First-principles data

Pb2MnO4 [P-421c] / r2SCAN+U / net moment 0.00 μB/atom
orthorhombic Sc4Sb3Te [Cmmm] / r2SCAN+rVV10 / energy of formation -1.21 eV/atom
orthorhombic Mo2C8O2NCl4 [Amm2] / r2SCAN+rVV10 / volume 14.1 Å³/atom
monoclinic lanthanum gallium garnet (La3Ga5O12) [Pm], (010)-oriented surface / r2SCAN / ionization energy 5.38 eV
rhombohedral potassium beryllium phosphide (K4BeP2) [R-3m] / r2SCAN / volume 32.1 Å³/atom; vs lab value: volume 32.36 Å³/atom (diffraction)
monoclinic manganese aluminum carbide (Mn3Al22C14) [P2/c], (100)-oriented surface / r2SCAN / work function 3.71 eV
orthorhombic BaSbF5 [Pbcm] / r2SCAN+rVV10 / net moment 0.00 μB/atom
cubic mercury zinc sulfide (HgZn3S4) [P-43m] / r2SCAN+rVV10 / density 5.24 g/cm³ / energy above competing phases 27 meV/atom / cohesive energy 3.01 eV/atom